First-principles data

germanium(II) sulfide (space group R3m) by DFT (PBE) → volume 21 Å³/atom; vs experimental value: GeS (Pnma): volume = 20.54 Å³/atom (diffraction)